{"compound": "monoclinic KTlPdCl3Br", "space_group": "#6", "method": "hybrid DFT (HSE06)", "volume [Å³ per atom]": 32}
{"compound": "Ti5Te", "space_group": "Cmmm", "system": "at 16 GPa", "method": "SG4", "volume [Å³ per atom]": 15}
{"compound": "monoclinic GaAlBSbP2", "space_group": "#5", "method": "DFT (r2SCAN)", "volume [Å³ per atom]": 20}
{"compound": "tetragonal KCsO", "space_group": "#129", "method": "hybrid DFT (HSE06)", "volume [Å³ per atom]": 28}
{"compound": "Ti3Ru", "space_group": "Immm", "method": "DFT (PBEsol)", "volume [Å³ per atom]": 15}
{"compound": "Ba3In2As2P2", "space_group": "C2", "method": "DFT (PBEsol)", "volume [Å³ per atom]": 30}
{"compound": "rhombohedral Ti2NAs", "space_group": "#160", "method": "MACE-MPA-0 (machine-learned potential)", "volume [Å³ per atom]": 13}
{"compound": "KNaIn2I2Br2", "space_group": "P2/m", "method": "DFT (r2SCAN)", "volume [Å³ per atom]": 38}
{"compound": "orthorhombic Ti5Nb", "space_group": "#65", "method": "DFT (PBEsol)", "volume [Å³ per atom]": 17}
{"compound": "rhombohedral ScHfN2", "space_group": "#166", "method": "DFT (r2SCAN)", "volume [Å³ per atom]": 11}
{"compound": "monoclinic ScInSb2Se6", "space_group": "#6", "method": "HSE06+D3(BJ)", "volume [Å³ per atom]": 25}
{"compound": "TiP2S6", "space_group": "R3", "method": "DFT (LDA)", "volume [Å³ per atom]": 21, "experiment": "TiP2S6 (Fdd2): volume 24.13 Å³/atom (diffraction)"}